DFT results

We ran r2SCAN on VFe in Pm-3m (remark: doubtful) and found that its density of electronic states g(E) within roughly 0.2 eV on either side of the Fermi level is 0.802 states/eV per atom, its average Fermi velocity is 3.698 10⁵ m/s, its spin polarization ratio near the Fermi energy is 18.41 %, its polycrystalline shear modulus in the Voigt-Reuss-Hill approximation is 94.22 GPa, its E_Hill is 223.1 GPa and its stiffness matrix element C11 is 239.4 GPa. In experiments on it, the shear modulus is 65.6 GPa (ultrasonic pulse-echo).
We ran r2SCAN on VWN in P4/nmm (keeping the ZrWN lattice) and found that its density of electronic states g(E) within roughly 0.2 eV on either side of the Fermi level is 0.393 states/eV per atom.
When NbVO4 in Cmmm is calculated with BLYP, the density of electronic states g(E) within roughly 0.2 eV on either side of the Fermi level is 0.609 states/eV per atom, the spin polarization ratio near the Fermi energy is 85.43 % and the maximum spin magnetic moment on a single atom is 1.629 μ_B.
When HfCo3B2 in P6/mmm is calculated with PBE (remark: doubtful), the density of electronic states g(E) within roughly 0.2 eV on either side of the Fermi level is 0.413 states/eV per atom.
When Nb in Im-3m (at 16 GPa) is calculated with PW91, the density of electronic states g(E) within roughly 0.2 eV on either side of the Fermi level is 1.426 states/eV per atom and the average Fermi velocity is 5.905 10⁵ m/s.
When WP in P63mc is calculated with LDA, the density of electronic states g(E) within roughly 0.2 eV on either side of the Fermi level is 0.648 states/eV per atom and the average Fermi velocity is 4.482 10⁵ m/s.
We ran r2SCAN on Ir3NiGeSi3 in Pm and found that its density of electronic states g(E) within roughly 0.2 eV on either side of the Fermi level is 0.240 states/eV per atom.
When HfTiN2 in Pmmn is calculated with PBE+rVV10L, the density of electronic states g(E) within roughly 0.2 eV on either side of the Fermi level is 0.328 states/eV per atom.